PuNi3-type YNi3 by r2SCAN => shear modulus of elasticity 60 GPa, E 157 GPa
cubic ZrPdSn (F-43m, #216) by r2SCANh => computed smallest direct gap 1.68 eV, volumetric mass density 8.24 g/cm3, decomposition energy ΔEd (compound minus competing phases) -175 meV per atom; vs experimental value: density 8.32 g/cm³ (AgAsMg type, powder, X-ray density)
TlSe-type TlInSe2 by QSGW with the vertex => vertex-corrected QSGW band gap 1.67 eV, minimum direct band gap from QSGW with vertex corrections 1.67 eV; vs experimental value: band gap 1.18 eV (300 K, optical absorption edge), smallest direct gap 1.36 eV (TlSe type, single crystal, forbidden direct transition, extrapolated to zero pressure, optical absorption)
monoclinic NaYBeF6 (P2_1/m, #11) by r2SCAN => net spin moment 0.0 μB/atom